DFT results

compound, symmetry, system, method, remark, result, measured
"BiScO3/Y0.5La0.5LuO3 heterojunction, (001) orientation, at the in-plane lattice constant of PrScO3", -, -, a dielectric-dependent hybrid + spin-orbit coupling, this method failed a lab check: barrier for electrons, conduction band offset of Y0.5La0.5LuO3 with respect to BiScO3 2.64 eV, -
monoclinic MoO2(010) deposited on ε-GaSe(0001), -, -, r2SCAN+rVV10, -, shortest interatomic distance across the interface 2.99 Å; interface dipole potential -0.151 eV, -
rhombohedral Al2V3TaTiC3, No. 160, -, r²SCAN, -, shear elastic modulus 146 GPa; Young's modulus (Y) 352 GPa, -
cubic Hg2Zr6O, No. 225, -, r²SCAN, -, shear elastic modulus 18 GPa; Young's modulus (Y) 52 GPa, -
"CdBr2(0001) [4H polytype] deposited on BeTe(110), coincidence cell 3", -, -, r2SCAN+rVV10, -, work of separation per unit area 0.158 J/m^2; shortest interatomic distance across the interface 3.71 Å; interface dipole potential 0.00445 eV, -
Li2Te(111) deposited on CaMg2Sb2(0001), -, -, r2SCAN+rVV10, -, work of separation per unit area 0.904 J/m^2; shortest interatomic distance across the interface 2.78 Å; interface dipole potential -0.987 eV, -
"Ir(100) deposited on cubic C(110), coincidence cell 3", -, -, r2SCAN+rVV10, this method failed a lab check: work of separation, work of separation per unit area 5.42 J/m^2, -
tetragonal Be8Zn2Li3B3O16, No. 81, (110) surface plane, r²SCAN, -, surface energy σ 1.2 J/m^2, -
Fm-3m CaS(100) on P-4m2 AlGaAs2(001) [zincblende (100)], -, -, r2SCAN+rVV10 with HSE06 band edges, -, valence band offset of CaS with respect to AlGaAs2 -1.71 eV; conduction band offset of CaS with respect to AlGaAs2 -0.0609 eV, -
tetragonal tungsten monoboride, -, -, r²SCAN, -, mean atomic volume 10 A^3/atom, volume 10.27 Å³/atom (diffraction)
"ScB2(0001) deposited on cubic HfO2(111), coincidence cell 2", -, -, r2SCAN+rVV10, -, shortest interatomic distance across the interface 2.05 Å; interface dipole potential 0.718 eV, -
YScO3(100)/rhombohedral LaAlO3(10-14) heterointerface, -, -, r2SCAN+rVV10 with HSE06 band edges, -, valence band offset of YScO3 with respect to LaAlO3 -0.120 eV; conduction band offset of YScO3 with respect to LaAlO3 0.939 eV, -
Hf5ZnB8, R-3m, -, r²SCAN, -, crystallographic density Dx 11.08 g/cm³; atomisation energy per atom 6.85 eV per atom; N(EF) 0.153 per eV per atom, -
MoO3(100)/BiOF(001) heterointerface, -, -, r2SCAN+rVV10 with HSE06 band edges, -, valence band offset of MoO3 with respect to BiOF -1.80 eV; conduction band offset of MoO3 with respect to BiOF -2.80 eV, -
monoclinic Tl2Ge2O7, No. 14, -, HSEsol, -, heat of formation -1.3 eV per atom, -
Si0.25Ge0.75/Si0.78125Ge0.21875 on Si0.875Ge0.125(001), -, -, HSE06 + spin-orbit coupling, -, conduction band offset of Si0.78125Ge0.21875 with respect to Si0.25Ge0.75 -0.207 eV; valence band offset of Si0.25Ge0.75 with respect to Si0.78125Ge0.21875 0.555 eV; computed band gap Eg of Si0.25Ge0.75 0.668 eV; computed band gap Eg of Si0.78125Ge0.21875 1.02 eV, -
ZnF2(110) deposited on AlP(110), -, -, r2SCAN+rVV10, -, work of separation per unit area 1.53 J/m^2; shortest interatomic distance across the interface 1.73 Å; interface dipole potential 0.411 eV, -
cubic WTi3O, No. 221, -, r²SCAN, -, heat of formation -1.1 eV per atom, -
"Ir(111) deposited on monoclinic MoO2(10-1), coincidence cell 2", -, -, r2SCAN+rVV10, -, work of separation per unit area 2.49 J/m^2; shortest interatomic distance across the interface 2.00 Å; contact potential difference 0.750 eV, -
CaCN2(01-12) deposited on Bi2O2Se(101), -, -, r2SCAN+rVV10, -, work of separation per unit area 0.460 J/m^2; shortest interatomic distance across the interface 2.52 Å; interface dipole potential 0.00629 eV, -
ScB12(100) deposited on SrO(100), -, -, r2SCAN+rVV10, -, shortest interatomic distance across the interface 1.50 Å; interface dipole potential 4.29 eV, -
rhombohedral Al2O3(0001)/RbHoS2(0001) heterointerface, -, -, r2SCAN+rVV10 with HSE06 band edges, 4f levels left out, valence band offset of Al2O3 with respect to RbHoS2 -2.63 eV; conduction band offset of Al2O3 with respect to RbHoS2 2.41 eV, -
"hexagonal MoS2(0001)/AlN(11-20) heterointerface, coincidence cell 3", -, -, r2SCAN+rVV10 with HSE06 band edges, -, valence band offset of MoS2 with respect to AlN 0.841 eV; conduction band offset of MoS2 with respect to AlN -3.36 eV, -
Mg2Si(111)/Ca4P2O(101) heterointerface, -, -, r2SCAN+rVV10 with HSE06 band edges, -, valence band offset of Mg2Si with respect to Ca4P2O 0.773 eV; conduction band offset of Mg2Si with respect to Ca4P2O -0.725 eV, -